Formula  Symmetry  System  experimental value  Theory  Remark  Result
HgIn  R3̄m, no. 166  -  -  DFT-PBE  -  near-Fermi-level density of states (DOS, window half-width ≈ 0.2 eV) 0.441 states/eV per atom; Fermi-surface average of v_F 11.89 10⁵ m/s; Drude plasma energy ħω_p averaged over directions 8.347 eV; ω_p (basal plane) 8.064 eV; intraband plasma energy for polarisation parallel to the c axis 8.887 eV; bulk resistivity × MFP, directional mean 9.410 10⁻¹⁶ Ω m²
HfNb₄C₅  R3̄m, no. 166  -  -  PET-OMat-S (machine-learned potential)  -  Voigt–Reuss–Hill shear modulus 162.1 GPa; isotropic Young's modulus in the Voigt–Reuss–Hill (VRH) scheme 405.2 GPa; elastic tensor component C11 476.4 GPa; elastic tensor component C12 152.9 GPa; elastic tensor component C13 181.0 GPa; elastic tensor component C33 451.3 GPa
VTaC₂  R3̄m, no. 166  biaxial ε_∥ = +3%, (101̄0) plane  -  DFT-PBE  -  near-Fermi-level density of states (DOS, window half-width ≈ 0.2 eV) 0.453 states/eV per atom; Fermi-surface average of v_F 4.442 10⁵ m/s; E_strain 33.46 meV per atom; average in-plane normal stress (+ tensile, − compressive) 17.24 GPa
RuCo2NiSi8  C2/m  -  -  GFN1-xTB (tight binding)  -  cell volume per atom 14.6 A^3/atom
TiSiC₂  P3m1, no. 156  biaxial ε_∥ = +1.5%, (0001) plane  -  DFT-PBEsol  without LO-TO splitting  highest-frequency Γ mode without LO–TO splitting 790 1/cm
La2PbS4  I-42d  -  -  PBE0@PBE  -  computed band gap E_g 3.99 eV
RuAl₂  I4/mmm, no. 139  -  -  DFT-PBEsol  without LO-TO splitting  highest-frequency Γ mode without LO–TO splitting 451 1/cm
ordered Al₀.₂₅In₀.₇₅N  Cm, no. 8  biaxial ε_∥ = -1.5%, (010) plane  -  DFT-PBEsol  -  computed band gap E_g 0.54 eV
InZnH3  Pm-3m  -  -  DFT-PBE  doubtful: the cell is unstable against strain in DFT  elastic tensor component C11 26.59 GPa; elastic tensor component C12 67.92 GPa; elastic tensor component C44 32.31 GPa
NbTi₃C₄  R3̄m, no. 166  -  -  DFT-PBE  doubtful: it includes the strain energy of another functional's geometry  E_f -0.86 eV/atom
willemite-II Si₃N₄  I4̄3d, no. 220  +3% [001] uniaxial strain  unstrained Si3N4 (amorphous): band gap 5.0 eV (approximate value)  PBE+D3(BJ)  -  computed band gap E_g 3.98 eV
GaAlNAs  R3m, no. 160  -  -  MS2  -  near-Fermi-level density of states (DOS, window half-width ≈ 0.2 eV) 0.123 states/eV per atom
Au  Fm3̄m, no. 225  -  -  DFT-r2SCAN  -  near-Fermi-level density of states (DOS, window half-width ≈ 0.2 eV) 0.271 states/eV per atom; Fermi-surface average of v_F 14.26 10⁵ m/s
ThMn₂Si₂  I4/mmm, no. 139  -  -  DFT-PBEsol  not the ground state; without LO-TO splitting  highest-frequency Γ mode without LO–TO splitting 388 1/cm
Se  Pbam, no. 55  -  -  PBE+D2  -  near-Fermi-level density of states (DOS, window half-width ≈ 0.2 eV) 0.488 states/eV per atom; total energy with respect to the C2/m structure 5.46 meV per atom
Mn₂CoO₃  P3̄m1, no. 164  -  -  DFT-r2SCAN  -  near-Fermi-level density of states (DOS, window half-width ≈ 0.2 eV) 0.719 states/eV per atom; spin polarization ratio near the Fermi energy -15.59 %; largest single-site spin moment (m_max) 4.060 Bohr magnetons
Ga₅NP₃As  Imm2, no. 44  -  -  AM05  -  reciprocal of the direction-averaged inverse hole effective mass 0.159 m₀
Pb2FeTaO6  P4/mmm  -  Pb2FeTaO6 (alloy, R3m): ordered moment 3.08 μB (for Fe, 10 K, neutron powder diffraction)  DFT-PBEsol  not the ground state  near-Fermi-level density of states (DOS, window half-width ≈ 0.2 eV) 0.308 states/eV per atom; spin polarization ratio near the Fermi energy -46.14 %; largest single-site spin moment (m_max) 3.256 Bohr magnetons
Al2PSb  P3m1  -  -  SCAN  -  computed minimum direct energy gap 0.634 eV
rock-salt InSb  Fm-3m  -  InSb (F-43m): volume 34.12 Å³/atom (diffraction)  DFT (LDA)  -  cell volume per atom 27.0 A^3/atom
ZnIn2Se4  I-4  +2% biaxial strain in the (001) plane, other dimensions held  unstrained ZnIn2Se4 (thiogallate, I-4): smallest direct gap 1.82 eV (300 K, optical)  DFT-PBE  -  computed minimum direct energy gap 0.970 eV
tetragonal LiH₂N  -  (110) plane strained biaxially by -4.5%, remaining dimensions unchanged  -  DFT-r2SCAN  -  static relative permittivity 6.0
ordered Hg₀.₅Cd₀.₅S  P6₃mc, no. 186  +0.75% shear, axes [0001] and [112̄0]  -  Stillinger-Weber (force field)  -  E_strain 0.129 meV per atom; τ_shear 0.222 GPa
ordered Ge₀.₂₅Si₀.₇₅O₂  C2, no. 5  biaxial ε_∥ = -1%, (100) plane  -  rigid-ion Morse (force field)  -  cell volume per atom 14.2 A^3/atom
Li2NbBiO6  R-3  -  -  DFT-r2SCAN  -  computed minimum direct energy gap 1.885 eV
Fe₃SiO₅  Pmn2₁, no. 31  -  -  PBE+U  -  E_f -2.09 eV/atom
Cd₂Ti₂P₃Cl₃  C2/m, no. 12  -  -  PBE+D3(BJ)  -  reciprocal of the direction-averaged inverse hole effective mass 0.741 m₀; Voigt–Reuss–Hill shear modulus 17.10 GPa; isotropic Young's modulus in the Voigt–Reuss–Hill (VRH) scheme 44.61 GPa; Poisson's ratio (Hill) 0.304
rock-salt NaF  -  -  volume 12.44 Å³/atom (303 K, diffraction)  PET-MAD-S 1.6 (machine-learned potential)  -  cell volume per atom 12.1 A^3/atom
inverse perovskite Ba₃PbO  -  -  -  DFT-PBE  -  bulk modulus B_0 34 GPa
CsCl-type TlBr  Pm3̄m, no. 221  -  electron mass 0.52 m_e (polaron mass, low temperature, cyclotron resonance)  DFT-PBE  -  electron effective mass 0.18 m₀
Zr3GeO8  P-4m2  -  -  DFT-PBEsol  -  theoretical density 6.031 g/cm³; mean nearest-neighbor separation 2.013 Å; lattice parameter a 3.522 Å; c 10.53 Å; average nearest-neighbor distance at the 4-coordinate Ge site 1.969 Å
In₂AlAs₃  P3m1, no. 156  -  -  SevenNet-l3i5+D3(BJ) (machine-learned potential)  -  Voigt–Reuss–Hill shear modulus 23.75 GPa; isotropic Young's modulus in the Voigt–Reuss–Hill (VRH) scheme 62.86 GPa; elastic tensor component C11 95.10 GPa; elastic tensor component C12 42.68 GPa; elastic tensor component C13 39.22 GPa; elastic tensor component C33 102.1 GPa